Computed values

N3 Sn1 Zr4 in P6$_3$/mmc by r²SCAN => interband part of Im ε(ω) at a photon energy of 0.5 eV 52, interband part of Im ε(ω) at a photon energy of 0.75 eV 41, interband part of Im ε(ω) at a photon energy of 1 eV 45, interband part of Im ε(ω) at a photon energy of 1.25 eV 38, interband part of Im ε(ω) at a photon energy of 1.5 eV 31, interband part of Im ε(ω) at a photon energy of 2 eV 26
Ni2 Pt1 Y2 in Immm by r²SCAN => width of the hyperbolic frequency range 0.00 eV, average interband contribution to Im(ε) in the 800–2500 nm range 30
NaTlHfF6 in P-31c by r2SCAN shifted to the HSE06 gap => static index of refraction (electronic only) 1.51, optical dielectric constant 2.28, n(589 nm) 1.53, double refraction at long wavelengths 0.002, 589 nm birefringence 0.002, ν$_d$ 48
C in Fmmm by r2SCAN+rVV10 => electronic DOS at the Fermi energy 0.008 per eV per atom
ilmenite-type TiSnO$_3$ by GW (G0W0@r2SCAN) => computed bandgap 2.51 eV; vs observed: band gap = 1.82 eV (powder, diffuse reflectance)
Al2 Ir1 Zr6 in P$\bar{6}$2m by r²SCAN => aluminum electric field gradient (V$_{zz}$) 3.33 ×10²¹ V/m², asymmetry parameter η of the Al EFG tensor 0.00, absolute value of the nuclear quadrupole coupling constant of aluminum 11.8 MHz, highest zero-field quadrupole resonance frequency of the Al nuclei 3.54 MHz
Rh1 Ru1 Y4 in C2/c by r²SCAN => average interband contribution to Im(ε) in the 800–2500 nm range 34
Sb1 Se6 Tl3 Y2 in C2/m by r2SCAN+rVV10 => hole mass 7° off the c-axis 0.28 m₀, valence-band hole effective mass at an angle of 7° to the reciprocal axis a* 0.50 m₀, hole mass along the b-axis 0.55 m₀
Cu1 Hf1 Pt1 in I4mm by r²SCAN => worst-axis ρ$_{0λ}$ 18.6 ×10⁻¹⁶ Ω m²
C1 Sc3 Si1 in P4/mbm by r²SCAN => CIELAB lightness L* 72, a* value -1, color parameter b* 4, C* (CIELAB color) 4
MoNi14Rh in Amm2 by r²SCAN => Mo 4d electron count per atom (filled states) 5.4, centre of gravity of the occupied Mo 4d states with respect to the Fermi energy -3.58 eV, Ni 3d electron count per atom (filled states) 8.8, centre of gravity of the occupied Ni 3d states with respect to the Fermi energy -2.24 eV, Rh 4d electron count per atom (filled states) 8.3, centre of gravity of the occupied Rh 4d states with respect to the Fermi energy -3.58 eV
Fr1 Li1 Mg1 Po2 in I$\bar{4}$m2 by r2SCAN shifted to the HSE06 gap + SOC => static index of refraction (electronic only) 2.47, optical dielectric constant 6.09, n(589 nm) 2.71, double refraction at long wavelengths 0.021, 589 nm birefringence 0.058, absorption threshold for vertical transitions at α = 1 μm⁻¹ 1.46 eV
As3 La2 Ni4 P1 in P$\bar{4}$m2 by r²SCAN => ħω_p 3.65 eV, Fermi velocity v$_F$ (rms) 4.72 ×10⁵ m/s, ρ·λ 18.6 ×10⁻¹⁶ Ω m², lowest free-carrier plasma energy 2.67 eV, maximum plasma frequency 4.05 eV, figure of merit ρλ along the optimal transport axis 14.7 ×10⁻¹⁶ Ω m²
Mn9 W2 Zr1 in R$\bar{3}$m by r²SCAN => first-neighbor distance r(Mn–Mn) 2.38 angstrom, shortest W–Mn bond length 2.80 angstrom, shortest Zr–Mn bond length 2.84 angstrom
PdAgZn4 in F-43m by r²SCAN => V/N 14.4 Å^3/atom
Ba2 F9 Mg2 Rb1 in R3m by HSE => computed minimum direct band gap 9.47 eV, computed band-gap energy (incl. SOC) 9.43 eV